First-principles data

K3La2BiS6 [C2/m] | DFT (r2SCAN) | r²SCAN bandgap excluding SOC 3.17 eV
cubic Rb2KAsF6 [No. 225] | DFT (r2SCAN) | r²SCAN bandgap excluding SOC 4.98 eV
monoclinic Cs2TiH4F10 [No. 14] | DFT (r2SCAN) | r²SCAN bandgap excluding SOC 5.46 eV
CdInAlCl6 [P312] | DFT (r2SCAN) | r²SCAN bandgap excluding SOC 3.57 eV
orthorhombic K2AgSbS4 [No. 34] | DFT (r2SCAN) | r²SCAN bandgap excluding SOC 1.53 eV
rhombohedral K2PbGeBr6 [No. 146] | DFT (r2SCAN) | r²SCAN bandgap excluding SOC 2.05 eV
monoclinic C16H19NO2 [No. 4] | DFT (r2SCAN) | r²SCAN bandgap excluding SOC 3.89 eV
tetragonal Cs2SnI2Br4 [No. 139] | DFT (r2SCAN) | r²SCAN bandgap excluding SOC 0.98 eV; vs experiment: Cs2SnI2Br4 (alloy, Fm-3m): band gap 1.63 eV (film, from diffuse reflectance spectra)
monoclinic Si(PO4)(OH) [No. 15] | DFT (r2SCAN) | r²SCAN bandgap excluding SOC 6.72 eV
Tl2YNpO8 [Cmmm] | DFT (r2SCAN) | r²SCAN bandgap excluding SOC 0.72 eV
tetragonal Rb2SnTe5 [No. 140] | DFT (r2SCAN) | r²SCAN bandgap excluding SOC 0.82 eV
tetragonal Ba4Ti3O10 [No. 139] | DFT (r2SCAN) | r²SCAN bandgap excluding SOC 2.15 eV
monoclinic Ca4Al2Si2O11 [No. 5] | DFT (r2SCAN) | r²SCAN bandgap excluding SOC 5.57 eV
monoclinic BaSr5Te6 [No. 12] | DFT (r2SCAN) | r²SCAN bandgap excluding SOC 2.08 eV
C22H29BO4 [P1] | DFT (r2SCAN) | r²SCAN bandgap excluding SOC 3.37 eV
orthorhombic Tl2CeF6 [No. 71] | DFT (r2SCAN) | r²SCAN bandgap excluding SOC 1.53 eV
monoclinic CsYGeSe3 [No. 11] | DFT (r2SCAN) | r²SCAN bandgap excluding SOC 1.21 eV
orthorhombic KCuTeS3 [No. 63] | DFT (r2SCAN) | r²SCAN bandgap excluding SOC 0.08 eV
monoclinic ruthenium diselenide (RuSe2) [No. 11] | DFT (r2SCAN) | r²SCAN bandgap excluding SOC 0.17 eV; vs experiment: RuSe2 (Pa-3): optical gap 1.0 eV (300 K, direct)
orthorhombic Sr2SnS5 [No. 18] | DFT (r2SCAN) | r²SCAN bandgap excluding SOC 1.36 eV; vs experiment: Sr2SnS5 (monoclinic): band gap 2.38 eV
tetragonal BaSrHfS4 [No. 107] | DFT (r2SCAN) | r²SCAN bandgap excluding SOC 1.03 eV
C14H18Ag2Br4N2 [P21/c] | DFT (r2SCAN) | r²SCAN bandgap excluding SOC 2.06 eV
monoclinic RbMgSbS3 [No. 11] | DFT (r2SCAN) | r²SCAN bandgap excluding SOC 1.98 eV
monoclinic LaYCrN4 [No. 11] | DFT (r2SCAN) | r²SCAN bandgap excluding SOC 1.65 eV